[PBEsol] Pb3InO (space group Pm-3m): average volume per atom = 24.8 Å³ per atom
[r2SCAN-L] fluorite-type PtIn2, (111)-plane biaxial strain: -1.2%: average volume per atom = 22.1 Å³ per atom; vs experiment: unstrained PtIn2 (Fm-3m): volume 21.48 Å³/atom (diffraction)
[PET-OMAD-S+D3(BJ) (machine-learned potential)] YInAl2N4 (space group I-4): formation enthalpy = -1.14 eV/atom
[HSE06] TaPdGe (space group P63mc): calculated electronic band gap = 0.00 eV
[PBEsol+DMFT] Gd3CoSn (space group Pm-3m): largest lasting magnetic moment of any d shell in the paramagnetic regime = 0.000 μ_B, largest instantaneous d-shell magnetic moment = 1.345 μ_B, quasiparticle mass renormalization = 1.030
[HSE06] Cu2HgSnSeS2Te (space group Cm): ω_max(Γ) of the simulation cell = 318.2 cm^-1, mixing energy relative to Cu2HgSnSe3Te and Cu2HgSnS3Te in the Cm structure = 7.354 meV atom⁻¹
[r2SCAN] GaAlAsSb (space group P3m1), (0001)-plane biaxial strain: -2.4%: calculated electronic band gap = 0.59 eV
[r2SCAN+D3(BJ)-ATM] vanadium aluminum carbide MAX phase, ε_[11-20] = -3%, uniaxial: calculated electronic band gap = 0.00 eV; vs experiment: unstrained V2AlC (MAX phase, P63/mmc): band gap 0 eV (a metal, no gap)
[PBEsol] NbRuAs (space group F-43m), with the lattice vectors of NbRuSb: lowest Γ-point phonon frequency excluding acoustic modes (imaginary reported as negative) = 156.7 cm^-1, mean high-frequency relative permittivity = 23.88, mean long-wavelength refractive index = 4.886, refractive index difference ne − no = 0.000
[PBEsol] In5GaTe4 (space group C2/m): compression modulus = 38 GPa
[rev-vdW-DF2] W2S3Te (space group Pm) (remark: doubtful): electron band mass = 0.56 m₀
[r2SCAN] Zn3CdSSe2Te (space group P1), ε_[001] = +1.6%, uniaxial: lowest Γ-point phonon frequency excluding acoustic modes (imaginary reported as negative) = 59.81 cm^-1, mean high-frequency relative permittivity = 6.627, mean long-wavelength refractive index = 2.574
[PET-OMat-S (machine-learned potential)] KRbMg2Bi2 (space group P4mm) (remark: without LO-TO splitting): highest-frequency Γ mode without LO–TO splitting = 230 cm^-1
[HSE06] YGa (space group Cmcm): D(E) averaged from about 0.2 eV below to about 0.2 eV above EF = 0.610 states/eV per atom, Fermi velocity averaged over the Fermi surface = 3.196 10⁵ m/s
[PBEsol] Ga2AlBSb4 (space group P-42m): lowest Γ-point phonon frequency excluding acoustic modes (imaginary reported as negative) = 51.35 cm^-1
[PET-OMat-S (machine-learned potential)] Fe3GaAl2 (space group P4/mmm), -3.6% biaxial strain in the (001) plane, other dimensions held: E_strain = 38.51 meV atom⁻¹, ⟨σ∥⟩ (tension positive) = -15.71 GPa
[HSE06] MoPb2 (space group I4/mcm): elastic stiffness coefficient c33 = 239.3 GPa, elastic stiffness coefficient c44 = 73.43 GPa, ω_max(Γ) of the simulation cell = 198.7 cm^-1, Poisson's ratio (Hill) = 0.220, speed of sound (longitudinal, polycrystalline) = 4.097 km/s, speed of sound (shear waves, polycrystal) = 2.454 km/s
[HSE06+D3(BJ)] NbSn3S8 (space group P-3m1), at 2 GPa: D(E) averaged from about 0.4 eV below to about 0.4 eV above EF = 0.254 states/eV per atom
[HSE06] Nb3AsP2 (space group P-6m2): formation enthalpy = -1.07 eV/atom
[GFN1-xTB (tight binding)] Ge3Si6C (space group R3m): average volume per atom = 20.3 Å³ per atom
[PBEsol] ZrMn2B4 (space group Imm2) (remark: doubtful: it relaxed to a cell whose proportions differ from the given one's by over 8%): compression modulus = 223 GPa
[r2SCAN] Ga5Al3P5As3 (space group P3m1): theoretical density = 3.951 g/cm3, average distance from each atom to its closest neighbor = 2.386 angstrom, unit cell dimension a = 3.905 angstrom, cell parameter along the c axis = 25.75 angstrom, average distance from the Ga site to its 4 nearest neighbors = 2.396 angstrom
[PET-MAD-S 1.6 (machine-learned potential)] indium vanadate (space group I41/a): lowest Γ-point phonon frequency excluding acoustic modes (imaginary reported as negative) = 128.0 cm^-1
[LDA] BeZnSeTe (space group P3m1): lowest Γ-point phonon frequency excluding acoustic modes (imaginary reported as negative) = 59.98 cm^-1
[PBEsol] NaScS2 (space group R3m): compression modulus = 55 GPa
[r2SCAN+D4] GaAl3P3Sb (space group Pmm2): formation enthalpy = -0.50 eV/atom
[PBEsol] Pd6Te3Se (space group R3): lowest Γ-point phonon frequency excluding acoustic modes (imaginary reported as negative) = 75.60 cm^-1
[MS1] K3F2Cl (space group P-3m1): mh* (harmonic average over directions) = 2.321 m₀
[r2SCAN] silver aluminum telluride (space group I-42d), ε_[110] = -1.6%, uniaxial: mean ε_trans = 0.537 %
[SevenNet-0 (machine-learned potential)] HfZr2 (space group P6/mmm): average volume per atom = 22.8 Å³ per atom
[r2SCAN+rVV10] AgCd2InS4 (space group I-42m): average volume per atom = 24.6 Å³ per atom
[BLYP] Ti2AlN (space group R-3m): average volume per atom = 13.8 Å³ per atom